First-principles data

According to r2SCAN, the (100) surface of Pd4AuSn [C2/m] (4.2 Å film) has a vacuum work function of 4.52 eV.
According to r2SCAN+D3(BJ), Bi2TeSe2 [Cm] has a volume per atom of 31.4 Å^3/atom. As measured, Bi2TeSe2 (R-3m) has a volume of 29.43 Å³/atom (diffraction).
According to r2SCAN+rVV10, the Ta2Co(100) surface [I4/mcm] (t_film = 9.1 Å) has a surface energy σ of 3.50 J m⁻².
According to PBEsol, Sc2Ir3In2 [Cm] has a density of electronic states g(E) within roughly 0.4 eV on either side of the Fermi level of 0.572 states/eV per atom.
At the PBEsol level, LiY3 [P63/mmc] shows a density of electronic states g(E) within roughly 0.4 eV on either side of the Fermi level of 1.639 states/eV per atom.
At the optPBE-vdW level, Ti3Zn3N [Fd-3m] shows a ΔEf of -0.74 eV per atom.
According to PBEsol, the MoCo8(110) surface [I4/mmm] (t_film = 15.8 Å) has a magnetic moment per atom of 1.05 Bohr magnetons per atom.
According to r2SCAN, a neutral argon interstitial in NaSrCuF6 [P312] (27-site supercell) has a total magnetic moment per cell of 6 μ_B and a largest single-site spin moment (m_max) of 1.233 μ_B.
At the r2SCAN+SOC level, the LaZr2Ga2(100) surface [I4/mmm] (t_film = 4.3 Å) shows a density of electronic states g(E) within roughly 0.2 eV on either side of the Fermi level of 1.615 states/eV per atom.
At the HSE06 level, PtCoGe [P3m1] shows a calculated band gap of 0.00 eV.
At the r2SCAN level, a neutral vanadium vacancy defect (14-fold site) in V4Cr [R-3m] (35-site supercell) shows a maximum host-atom displacement of 0.248 Å.
At the r2SCAN+SOC level, C substituting for P in LaRhP [I41md] (1 in 10) (remark: doubtful: it includes the strain energy of another functional's geometry) shows a substitution energy of 3.38 eV.
At the PBEsol level, Fe4Ge [I4/m] shows a ΔEf of -0.09 eV per atom.
At the mBEEF level, a neutral N vacancy in Zr4GaSnN2 [P-6m2] (32-atom cell) shows a density of electronic states g(E) within roughly 0.4 eV on either side of the Fermi level of 0.483 states/eV per atom.
At the PBEsol level, an aluminum-for-indium substitution (8-fold site) in IrIn3 [P4_2/mnm] (sublattice concentration 1/24) shows a substitution energy of -0.34 eV.
According to HSE06, a hafnium-for-tantalum substitution (site 1 of 4) in ordered Ta1.6Nb0.4C [P-1] (sublattice concentration 1/16) has a density of electronic states g(E) within roughly 0.4 eV on either side of the Fermi level of 0.192 states/eV per atom.